Computed values

We ran PET-OMAD-S (machine-learned potential) on Au₃PS₄ (P4̄3m, #215) and found that its atomic volume is 20.4 Å3/atom.
When ScWF6 (Fm-3m) is calculated with vdW-DF-cx, the atomic volume is 16.7 Å3/atom.
When LiAl₂TaO₆ (Pnnm, #58) is calculated with r2SCAN, the atomic volume is 9.8 Å3/atom.
When Li3HF2 (P-3m1) is calculated with rev-vdW-DF2, the atomic volume is 8.4 Å3/atom.
We ran r2SCAN on Ca₂AuAg (P4/mmm, #123) and found that its atomic volume is 24.1 Å3/atom.
We ran PBEsol0 on BeCu2GeSe4 (I-4) and found that its atomic volume is 19.7 Å3/atom.
We ran r2SCAN+SOC on Li₂ZnGeTe₄ (I4̄, #82) and found that its atomic volume is 30.0 Å3/atom.
When Pb4S2SeTe (P4mm) (+3% uniaxial strain along [100]) is calculated with PBEsol, the atomic volume is 28.8 Å3/atom.
We ran WC on trigonal BaSi₂ (P3̄m1, #164) (uniaxial strain ∥ [0001]: -1.2%) and found that its atomic volume is 24.5 Å3/atom. Experiment gives unstrained BaSi2 (P-3m1) a volume of 25.20 Å³/atom (diffraction).
We ran r2SCAN on ordered HgS₀.₅Te₀.₅ (P4̄m2, #115) (+2% (001) biaxial strain) and found that its atomic volume is 30.9 Å3/atom.
We ran PBEsol on wurtzite InP (P6₃mc, #186) (uniaxial strain ∥ [11̄00]: +1.5%) and found that its atomic volume is 25.5 Å3/atom. When unstrained InP (F-43m) is measured, the volume is 25.03 Å³/atom (diffraction).
When ZrSi5C6 (R3) is calculated with LDA, the atomic volume is 10.9 Å3/atom.
When HfRuI₄Br₂ (C2/m, #12) is calculated with PET-MAD-S 1.6+D3(BJ) (machine-learned potential), the atomic volume is 32.9 Å3/atom.
When Hg2Zn3S4Se (I-4m2) is calculated with PBEsol, the atomic volume is 22.1 Å3/atom.
We ran r2SCAN on ScPtRhZn (I4̄m2, #119) and found that its atomic volume is 15.2 Å3/atom.
When MgZnSn2As4 (I-4) is calculated with HSE06, the atomic volume is 26.5 Å3/atom.
We ran MS2 on Al₄NPAs₂ (P4̄2m, #111) (+1% (001) biaxial strain) and found that its atomic volume is 18.6 Å3/atom.
We ran HISS on Ni4Sn5Ge3 (P-43m) (+0.8% uniaxial strain along [001]) and found that its atomic volume is 17.9 Å3/atom.
When ZnRhIn₂ (P4/mmm, #123) is calculated with r2SCAN, the atomic volume is 17.5 Å3/atom.
We ran PBEsol on ordered Mg₀.₅Hg₀.₅Te (Pmn2₁, #31) (at 1 GPa) and found that its atomic volume is 33.1 Å3/atom.
When Cu₃AgCl₄ (I4̄2m, #121) (-1.6% (001) biaxial strain) is calculated with LDA, the atomic volume is 19.3 Å3/atom.
When ordered Ge₀.₂₅Si₀.₇₅ (R3̄, #148) (-0.5% (0001) biaxial strain) is calculated with GFN1-xTB (tight binding), the atomic volume is 20.6 Å3/atom.
We ran PET-OMat-S (machine-learned potential) on InAl₂NP₂ (Imm2, #44) (-1.5% (001) biaxial strain) and found that its atomic volume is 18.4 Å3/atom.
We ran PET-OMat-S (machine-learned potential) on RbY₂TlTe₄ (P6̄m2, #187) and found that its atomic volume is 36.6 Å3/atom.
When Zr6RhSn (Pm-3) is calculated with r2SCAN+D3(BJ)+SOC, the atomic volume is 20.7 Å3/atom.
We ran OFR2 on GaAg₃ (Pm3̄m, #221) and found that its atomic volume is 16.5 Å3/atom.
When LiHg2BSe4 (I-4) (+1.5% biaxial strain in the (001) plane) is calculated with PBE0, the atomic volume is 23.2 Å3/atom.
When Ge₂S₃ (R3̄m, #166) is calculated with r2SCAN+rVV10, the atomic volume is 19.2 Å3/atom.
When HgSnSe (Cmme, #67) is calculated with r2SCAN+SOC, the atomic volume is 27.2 Å3/atom.
We ran PET-MAD-S 1.6 (machine-learned potential) on Sr₂PdAuN (P4/mmm, #123) and found that its atomic volume is 22.4 Å3/atom.
We ran PET-MAD-S 1.6 (machine-learned potential) on ordered AlP₀.₅As₀.₅ (Pmc2₁, #26) (at 4 GPa) and found that its atomic volume is 20.7 Å3/atom.
We ran HSE06+D3(BJ) on ZrTaSnS6 (P3m1) and found that its atomic volume is 20.3 Å3/atom.